First-principles data

Task: estimate the LDA result for Cd1 Cu2 O4 Sn1 (P312) (+3% biaxial strain in the (10-10) plane).
Answer: D(E) averaged from about 0.4 eV below to about 0.4 eV above EF 0.199 states/eV per atom

Task: estimate the TASK result for CaHgPbSe3 (P-6).
Answer: conduction-band effective mass 0.64 mₑ

Q: What does GLLB-SC give for Ga2AlN3 (Cmc21) (-2.4% biaxial strain in the (001) plane)?
A: The harmonic mean of the directional hole effective masses is 0.664 mₑ.

Task: estimate the LDA result for Co1 Cu1 (P6_3/mmc) (+1.5% biaxial strain in the (0001) plane).
Answer: computed electronic band gap 0.00 eV

Q: What does HSE06@PBE give for Cd2 Te3 Zn1 (P3m1) (P3m1 order with 33% unlike pairs)?
A: The computed electronic band gap is 1.28 eV.

Q: What does PBE give for Ag4 Cd2 In1 Pd1 (R-3m) (at 1.5 GPa)?
A: The unit-cell parameter a is 4.698 Å, the cell length c is 23.33 Å, the density is 9.805 g cm⁻³, the average distance from each atom to its closest neighbor is 2.838 Å, the shortest bond length from Ag to its first coordination sphere is 2.795 Å and the longest Ag–neighbour distance in the first coordination sphere is 3.385 Å.

Task: estimate the PBE+D3(BJ) result for cubic perovskite LaAlO3 (+1% biaxial strain in the (001) plane).
Answer: energy relative to the unstrained structure 2.436 meV per atom and direction-averaged in-plane stress σip (positive for tension) 3.683 GPa

Q: What does r2SCAN give for Bi1 Ge2 In3 Te8 (Pm)?
A: The E_form is -0.08 eV atom⁻¹.

Q: What does PBEsol give for Fe1 Sb1 (P6_3/mmc) (no spin)?
A: The V/N is 16.5 A^3/atom.

Task: estimate the PBE result for Bi1 Fe2 O6 Ti1 (R3).
Answer: D(E) averaged from about 0.2 eV below to about 0.2 eV above EF 0.746 states/eV per atom, spin polarisation in the vicinity of the Fermi level 19.37 % and maximum local spin moment 3.503 Bohr magnetons

Q: What does PBE give for Y3Ni6Al2 (Im-3m)?
A: The unit-cell parameter a is 8.909 Å.
As measured, it has a = 8.915 Å (diffraction).

Task: estimate the PET-OMAD-S (machine-learned potential) result for Ga1 S2 Se1 Ti2 (C2).
Answer: V/N 16.1 A^3/atom

Q: What does LDA give for ordered Na0.5Li0.5Cl (P4/mmm)?
A: The lowest optical phonon frequency at Γ (imaginary shown as negative) is 83.32 cm-1.

Q: What does PBE give for zeta′-Au5Sn?
A: The density is 16.16 g cm⁻³, the average distance from each atom to its closest neighbor is 2.947 Å, the unit-cell parameter a is 5.177 Å, the cell length c is 14.66 Å and the mean bond length between the Sn site and its 12 nearest neighbours is 2.995 Å.
As measured, it has a density of 17.08 g/cm³ (ζ', hcp) and a = 5.092, c = 14.333 Å (diffraction).

Q: What does LDA give for Mn2As (P4/nmm) (spins alternating (110) planes)?
A: The computed electronic band gap is 0.00 eV.

Q: What does PET-MAD-S 1.6 (machine-learned potential) give for C3 Hf1 Mo1 Ta1 (C2/c) (+2% uniaxial strain along [010])?
A: The energy relative to the unstrained structure is 4.481 meV per atom and the uniaxial stress (tension positive) is 6.370 GPa.

Q: What does LDA give for cubic perovskite CaTiO3?
A: The conduction-band effective mass is 0.55 mₑ.

Q: What does SevenNet-0 (machine-learned potential) give for Cu2 O6 Sn1 Ti1 (R3)?
A: The E_form is -1.53 eV atom⁻¹.

Task: estimate the PBEsol result for Al3 Ga1 In3 P7 (Cm) (on the lattice of In3GaAl3As7).
Answer: harmonic mean of the directional hole effective masses 0.201 mₑ

Q: What does PBEsol give for Si3 W5 (I4/mcm) (+2% uniaxial strain along [001])?
A: The V/N is 14.3 A^3/atom.

Task: estimate the PBEsol result for C2 Nb1 Si2 Ti3 (Pmm2).
Answer: E_form -0.32 eV atom⁻¹

Q: What does PBEsol give for B2 ZnSc (Pm-3m)?
A: The D(E) averaged from about 0.2 eV below to about 0.2 eV above EF is 0.948 states/eV per atom and the average Fermi velocity is 3.493 10⁵ m/s.

Q: What does PBEsol give for TiO2-II (Pbcn)?
A: The computed electronic band gap is 2.66 eV.
When TiO2 (Pbcn) is measured, the band gap is 3.18 eV (powder, nanostructure, valence-loss EELS and UV-VIS diffuse reflectance).

Q: What does GW (G0W0 from PBE) give for Al1 N1 (+1.12% shear strain between [1-100] and [0001])?
A: The computed smallest valence-to-conduction band gap at the same k-point is 5.644 eV.
Measurements on unstrained Al1 N1 (wurtzite, P63mc) find a band gap of 5.9 eV (300 K).

Task: estimate the PBE result for Mo2SeTe3 (P3m1) (-2.25% biaxial strain in the (0001) plane).
Answer: conduction-band effective mass 0.42 mₑ

Task: estimate the PBEsol result for SrCl2 (Pnnm) (remark: without LO-TO splitting).
Answer: highest Γ-point phonon frequency 230 cm-1

Q: What does HSE06@PBE give for OsSnS (Pmn21)?
A: The computed smallest valence-to-conduction band gap at the same k-point is 1.542 eV.

Q: What does r2SCAN give for Cu3 Ni1 (Cmmm)?
A: The D(E) averaged from about 0.2 eV below to about 0.2 eV above EF is 0.484 states/eV per atom and the average Fermi velocity is 5.778 10⁵ m/s.

Task: estimate the r2SCAN result for ordered Si0.5Ge0.5 (P6_3/mmc).
Answer: E_form 0.47 eV atom⁻¹

Task: estimate the PBE result for Ge1 N4 Si2 (Pm) (-2.25% biaxial strain in the (010) plane).
Answer: V/N 10.9 A^3/atom

Task: estimate the r2SCAN result for TiZrCN (R3m).
Answer: unit-cell parameter a 3.170 Å, cell length c 15.49 Å, density 6.101 g cm⁻³ and average distance from each atom to its closest neighbor 2.214 Å

Task: estimate the PBEsol result for TiSi (Cmmm) (-1% uniaxial strain along [010]).
Answer: V/N 14.2 A^3/atom